Calculations on GeSi5 [Imm2] with PBE yield a direction-averaged hole mass mh (harmonic mean) of 0.197 m_0. With mBJ, we obtain for Ca1 O6 Sn2 Sr1 [P4/mmm] (remark: doubtful) a direction-averaged hole mass mh (harmonic mean) of 1.278 m_0. Calculations on O8 Sc1 Si2 Ta1 [I-4m2] ([001] axis strained uniaxially by -1%) with PBE yield a direction-averaged hole mass mh (harmonic mean) of 2.315 m_0, a strain energy of 1.210 meV atom⁻¹ and a stress along the uniaxial loading direction (positive for tension) of -3.709 GPa. Experiment gives C (diamond, Fd-3m) a hole mass of 1.1 m_e (single crystal, 1e+16 carriers per cm³, 300 K, type IIb, p-type, optical). Calculations on hexagonal diamond (C) (+1% (0001) biaxial strain) with rSCAN yield a direction-averaged hole mass mh (harmonic mean) of 0.426 m_0, a strain energy of 3.471 meV atom⁻¹ and a mean biaxial stress (tension positive) of 12.99 GPa. With r2SCAN, we obtain for BaSrZr2O6 [P4/mmm] (+1.8% shear strain between [100] and [001]) (remark: doubtful) a direction-averaged hole mass mh (harmonic mean) of 1.276 m_0. With AM05, we obtain for Ga1 In1 O3 [R3c] (-3% (0001) biaxial strain) (remark: doubtful) a direction-averaged hole mass mh (harmonic mean) of 1.322 m_0. Calculations on HfTi3O8 [P2] (+2% biaxial strain in the (001) plane) with r2SCAN yield a direction-averaged hole mass mh (harmonic mean) of 1.811 m_0 and a mean biaxial stress (tension positive) of 6.657 GPa. With r2SCAN, we obtain for Ga1 In2 N4 Y1 [Pm] a direction-averaged hole mass mh (harmonic mean) of 1.925 m_0. Calculations on Pb2ZrHfO6 [Amm2] with PBEsol (remark: doubtful) yield a direction-averaged hole mass mh (harmonic mean) of 0.557 m_0. Calculations on Tl2ZnSiS4 [C2/m] with PBE yield a direction-averaged hole mass mh (harmonic mean) of 0.750 m_0. With PBEsol, we obtain for Hf2SnO6 [P-3m1] a direction-averaged hole mass mh (harmonic mean) of 0.979 m_0. With r2SCAN, we obtain for a sheet of ScSbS3 a direction-averaged hole mass mh (harmonic mean) of 0.497 m_0. Calculations on B2 Ga1 In1 N4 [P3m1] with PBEsol yield a direction-averaged hole mass mh (harmonic mean) of 0.679 m_0. As measured, WS2 (single layer, P63/mmc) has a hole mass of 0.39 m_e (monolayer, film, 300 K, parabolic fit of ARPES bands). Calculations on WS2 [P63/mmc] (+0.75% uniaxial strain along [1-100]) with GLLB-SC yield a direction-averaged hole mass mh (harmonic mean) of 0.630 m_0. With GLLB-SC, we obtain for Al1 B2 N3 [Cmc21] (P = 4 GPa) a direction-averaged hole mass mh (harmonic mean) of 0.911 m_0. With r2SCAN, we obtain for Pb2ZrTiO6 [P4/mmm] (remark: doubtful) a direction-averaged hole mass mh (harmonic mean) of 0.483 m_0. With PBEsol, we obtain for Ga2Al3P2As3 [R3m] (+3% uniaxial strain along [1-100], other dimensions held) a direction-averaged hole mass mh (harmonic mean) of 0.199 m_0, a strain energy of 8.237 meV atom⁻¹ and a stress along the uniaxial loading direction (positive for tension) of 4.042 GPa. With LDA, we obtain for double perovskite Cs2KInF6 (shear strain of +1.5% between the [110] and [001] directions) (remark: doubtful: the k-points may have missed a band edge, or a crossing of bands) a direction-averaged hole mass mh (harmonic mean) of 1.971 m_0. Calculations on In4 N5 Y1 [Immm] with r2SCAN+rVV10 yield a direction-averaged hole mass mh (harmonic mean) of 0.535 m_0. With r2SCAN, we obtain for chalcopyrite LiGaTe2 [I-42d] a direction-averaged hole mass mh (harmonic mean) of 0.357 m_0. Calculations on a two-dimensional structure of Mo1 S3 with PBEsol yield a direction-averaged hole mass mh (harmonic mean) of 1.302 m_0. Calculations on CdSnO2 [P4/nmm] with GLLB-SC yield a direction-averaged hole mass mh (harmonic mean) of 0.875 m_0. With AM05, we obtain for Hf1 O4 Si1 [Ima2] ([100] axis strained uniaxially by -1%) (remark: doubtful) a direction-averaged hole mass mh (harmonic mean) of 1.957 m_0. Calculations on Al1 In3 N6 Sc2 [Amm2] with revTPSS yield a direction-averaged hole mass mh (harmonic mean) of 1.699 m_0.